Simulation summary

1. Na$_{2}$BaGeO$_{4}$ in I$\bar{4}$2m: the RPA on the volume (on PBEsol's orbitals) volume in the random-phase approximation 14.83 Å^3/atom
2. TiSi$_{3}$O$_{8}$ in P3$_{2}$21: hybrid DFT (HSE06) calculated band gap E$_{g}$ 6.32 eV
3. La$_{2}$Sb in I4/mmm: r²SCAN+rVV10 magnetization M 0.27 μ_B/atom
4. MgVSiO$_{4}$ in Imma: DFT (r2SCAN) calculated band gap E$_{g}$ 1.76 eV
5. MoO$_{3}$ in P4/nmm: r²SCAN+rVV10 average volume per atom 14.0 Å^3/atom [expt.: MoO3 (Pnma): volume = 12.68 Å³/atom (diffraction)]
6. MnV(BO$_{3}$)$_{2}$ in R$\bar{3}$: r²SCAN+U E$_{form}$ -2.50 eV per atom
7. Ca3Mg3Sb4 in P3m1: DFT (r2SCAN) E$_{form}$ -0.95 eV per atom
8. NpFeSi2 in P21/m: DFT (r2SCAN) average volume per atom 16.5 Å^3/atom
9. Cd$_{2}$Fe$_{2}$O$_{5}$ in Ima2: r²SCAN+rVV10 average volume per atom 11.9 Å^3/atom
10. ilmenite-type NiMnO$_{3}$: DFT (PBE) density 5.68 g/cm3, formation energy ΔE$_{cp}$ relative to the most competing phases -5 meV/atom, cohesive energy per atom 4.95 eV per atom
11. KTaSe$_{3}$ in P6$_{3}$mc: DFT (r2SCAN) magnetization M 0.00 μ_B/atom
12. Sm$_{2}$SCl$_{4}$ in C2/c: DFT (PBE) E$_{form}$ -2.26 eV per atom
13. NaLiMg$_{2}$F$_{6}$ in Pmc2$_{1}$: DFT (r2SCAN) magnetization M 0.00 μ_B/atom
14. Li$_{3}$PO$_{2}$F$_{4}$ in Amm2: hybrid DFT (HSE06) calculated minimum direct band gap 8.45 eV, density 2.11 g/cm3, formation energy ΔE$_{cp}$ relative to the most competing phases 50 meV/atom
15. ZrV$_{2}$Be$_{2}$B$_{2}$ in Cmmm: DFT (r2SCAN) average volume per atom 10.8 Å^3/atom
16. KIF in I4/mmm: r²SCAN+rVV10 calculated band gap E$_{g}$ 1.25 eV
17. EuNi$_{2}$Ru$_{2}$B$_{4}$ in P$\bar{4}$: DFT (PBE) density 8.09 g/cm3, formation energy ΔE$_{cp}$ relative to the most competing phases 2 meV/atom, cohesive energy per atom 5.95 eV per atom, DOS(E$_{F}$) 0.62 per eV per atom
18. Fr$_{2}$KYCl$_{6}$ in Fm$\bar{3}$m: r²SCAN+rVV10 average volume per atom 34.3 Å^3/atom
19. La$_{2}$MnCrO$_{6}$ in P$\bar{1}$: DFT (r2SCAN) E$_{form}$ -3.08 eV per atom
20. Ni$_{2}$PdCl$_{6}$ in P2$_{1}$/m: r²SCAN+rVV10 average volume per atom 20.4 Å^3/atom
21. Na$_{3}$LuSnO$_{5}$ in C2/m: DFT (r2SCAN) average volume per atom 12.3 Å^3/atom
22. CoMn$_{2}$WO$_{6}$ in R3: r²SCAN+U largest atom-resolved magnetic moment 4.17 μ_B, magnetization 0.00 T, E(lowest non-FM order) − E(FM) -28 meV per magnetic atom
23. Ti$_{2}$Ge$_{3}$O$_{10}$ in P$\bar{4}$2$_{1}$m: DFT (r2SCAN) density 5.37 g/cm3, formation energy ΔE$_{cp}$ relative to the most competing phases 29 meV/atom, cohesive energy per atom 5.69 eV per atom
24. MgPb$_{5}$ in P$\bar{3}$m1, without spin polarization: DFT (r2SCAN) density 9.83 g/cm3, cohesive energy per atom 2.59 eV per atom, DOS(E$_{F}$) 0.48 per eV per atom
25. Mo$_{5}$CoB$_{4}$ in P4/m: DFT (PBE) largest atom-resolved magnetic moment 0.49 μ_B, magnetization 0.00 T, Fermi-level spin polarization magnitude 0.0 %, E(lowest non-FM order) − E(FM) -6 meV per magnetic atom
26. PdHgSn in F$\bar{4}$3m: DFT (r2SCAN) bulk modulus 75 GPa
27. SrRu2B2 in Fddd: DFT (r2SCAN) bulk modulus 153 GPa
28. Ti$_{3}$Pt$_{4}$Sb$_{4}$ in R3m: DFT (r2SCAN) average volume per atom 21.5 Å^3/atom
29. Ba$_{2}$GaUO$_{6}$ in Fm$\bar{3}$m: r²SCAN+U calculated band gap E$_{g}$ 2.66 eV
30. Li$_{4}$Mn$_{3}$CrO$_{8}$ in C2/m: r²SCAN+U (remark: the magnetic order is undecided) largest atom-resolved magnetic moment 3.31 μ_B, magnetization 0.00 T, E(lowest non-FM order) − E(FM) -44 meV per magnetic atom
31. K3Ag(PO4)2 in C2/m: DFT (r2SCAN) E$_{form}$ -1.98 eV per atom
32. CsSrCrUO$_{6}$ in F$\bar{4}$3m: hybrid DFT (HSE06) calculated band gap E$_{g}$ 3.26 eV